First-principles data

Within PBE, cubic Rb₂SiF₆ is found to have a static dielectric constant ε_0 of 6.
Experiment gives unstrained Si2N2O (Cmc21) a volume of 11.82 Å³/atom (diffraction). Within PBEsol, Si2N2O [Cmc21] (-3% biaxial strain in the (010) plane) is found to have a mean atomic volume of 11 Å^3/atom.
TiCuRbN₂ [P4̄m2, #115] (uniaxial [100] strain of +1.5%) was studied in r2SCAN, where its c equals 6.492 Å, its density equals 4.433 g/cm3, its mean nearest-neighbour distance equals 2.199 Å, its d_min(Rb–first shell) equals 2.931 Å, its longest Rb bond length in the first coordination shell equals 3.640 Å and its avg. transverse strain ε_T equals -0.394 %.
Ta₂ZrN₃ [C2/m, #12] (at a pressure of 2.5 GPa) was studied in optB88-vdW, where its N(E) within ~0.4 eV of E_F equals 0.386 states/eV per atom.
As measured, InN (P63mc) has a band gap of 0.7 eV (300 K, direct). Within PBEsol0, wurtzite InN [P63mc] is found to have a computed E_gap of 1.0 eV.
Within PET-OMat-S+D3(BJ) (machine-learned potential), HfSSe [P3m1] (remark: without LO-TO splitting) is found to have a highest Γ-point phonon frequency of 305 1/cm.
Within r2SCAN, TaScO₄ [Cmc2₁, #36] is found to have a formation energy per atom of -3.4 eV atom⁻¹.
Within PET-OMat-S (machine-learned potential), Ge₅C₃ [P4̄3m, #215] (uniaxial [001] strain of -2%) (remark: without LO-TO splitting) is found to have a highest Γ-point phonon frequency of 605 1/cm.
In experiments on SnO (P4/nmm), the formation enthalpy is -280.7 kJ/mol (298 K). SnO [F4̄3m, #216] was studied in MACE-MPA-0 (machine-learned potential) (remark: doubtful: it includes the strain energy of another functional's geometry), where its formation energy per atom equals -0.9 eV atom⁻¹.
WCu₂S₄ [P4̄2m, #111] ((001) in-plane biaxial strain of -1.5%) was studied in PBE+D3(BJ) (remark: without LO-TO splitting), where its highest Γ-point phonon frequency equals 450 1/cm.
Within BLYP, Pd₆Ge₂Si [P6̄, #174] is found to have a computed E_gap of 0.0 eV.
ZnNaHBr₂ [Pmmm, #47] (at a pressure of 5 GPa) was studied in PBE, where its mean atomic volume equals 19 Å^3/atom.
In experiments on unstrained AgCl (Fm-3m), the electron mass is 0.3988 m_e (cyclotron resonance). Within PBE, rock salt AgCl ((111) in-plane biaxial strain of +2.4%, no out-of-plane cell relaxation) is found to have an average electron effective mass of 0.27 mₑ.
Within r2SCAN+rVV10, PdSe2 [Pa-3] (+4.5% biaxial strain in the (001) plane) is found to have a N(E) within ~0.4 eV of E_F of 0.528 states/eV per atom.
Si₃CO₈ [C2, #5] ((001) in-plane biaxial strain of +0.75%) was studied in MACE-MPA-0 (machine-learned potential), where its strain energy per atom equals 0.441 meV per atom and its mean in-plane normal stress in the tension-positive convention equals 0.757 GPa.
8H-SiC (uniaxial [11̄00] strain of -1.6%) was studied in PBE, where its avg. transverse strain ε_T equals 0.238 %.
In experiments on NbLiO3 (R3c), the band gap is 4.0 eV (approximate value). NbLiO₃ [R3m, #160] was studied in PBE, where its computed E_gap equals 2.8 eV.
Al₃P₂Sb [P3m1, #156] (cell parameters taken from Ga₃P₂Sb) was studied in PBE (remark: doubtful), where its static dielectric constant ε_0 equals 12.
Within WC, La₄B₂N₅ [C2/m, #12] is found to have a N(E) within ~0.4 eV of E_F of 0.143 states/eV per atom.
Within r2SCAN, Al₂Ta₇TiC₆ [P3m1, #156] ((0001) in-plane biaxial strain of -1.5%) is found to have an a-axis length of 3.074 Å, a c of 24.40 Å, a density of 11.98 g/cm3, a mean nearest-neighbour distance of 2.256 Å, a d_min(C–first shell) of 2.102 Å and a longest C bond length in the first coordination shell of 2.236 Å.
Ta₂LuYO₈ [P2, #3] (at a pressure of 4.5 GPa) was studied in PBEsol, where its mean atomic volume equals 12 Å^3/atom.
In the lab, MnNi (Pm-3m) shows a volume of 13.23 Å³/atom (diffraction). Within PBEsol, beta-MnNi is found to have a mean atomic volume of 11 Å^3/atom.
Within PET-OMAD-S (machine-learned potential), Ga₄ZnCdO₈ [F4̄3m, #216] (+3% strain along [001], no Poisson relaxation) is found to have a strain energy per atom of 6.591 meV per atom and a stress along the uniaxial loading direction (positive for tension) of 6.184 GPa.
Within PBEsol, ZrGeO₄ [P4̄m2, #115] (at a pressure of 3 GPa) is found to have a volume change of -1.721 %.
Within SevenNet-0 (machine-learned potential), InB₃Al₂N₆ [P3m1, #156] is found to have a bulk elastic modulus of 194 GPa.
MgZn [Pm-3m] was studied in r2SCAN, where its density equals 4.308 g/cm3, its mean nearest-neighbour distance equals 2.821 Å, its a-axis length equals 3.258 Å and its mean Mg-site bond distance (CN = 8) equals 2.821 Å.
When SnV3 (Pm-3n) is measured, a = 4.931 Å (diffraction). A15 SnV₃ [Pm3̄n, #223] was studied in PBE, where its a-axis length equals 4.966 Å, its density equals 7.364 g/cm3 and its mean nearest-neighbour distance equals 2.556 Å.
HgPbSSe [P6₃mc, #186] was studied in r2SCAN, where its average electron effective mass equals 0.25 mₑ.
Within GFN1-xTB (tight binding), cubic AlP is found to have a mean atomic volume of 22 Å^3/atom.
Al₄Te₂SeS [P3m1, #156] ((0001) in-plane biaxial strain of +1.6%) was studied in PBE+D3(BJ), where its strain energy per atom equals 3.923 meV per atom and its mean in-plane normal stress in the tension-positive convention equals 1.474 GPa.
Within PBEsol, layered NiLiO₂ [R3̄m, #166] ((0001) in-plane biaxial strain of +1.2%) is found to have a N(E) within ~0.2 eV of E_F of 0.587 states/eV per atom, an average electron speed at the Fermi level of 1.608 10⁵ m/s, a spin polarization ratio near the Fermi energy of 99.85 %, a largest local spin magnetic moment μ_spin of 0.736 μ_B, a strain energy per atom of 2.234 meV per atom and a mean in-plane normal stress in the tension-positive convention of 3.965 GPa.
Within PBE, Sc2GaN3 [C2/m] (-2% uniaxial strain along [100]) is found to have a directionally averaged hole effective mass (harmonic mean) of 0.535 mₑ, a strain energy per atom of 5.057 meV per atom and a stress along the uniaxial loading direction (positive for tension) of -7.303 GPa.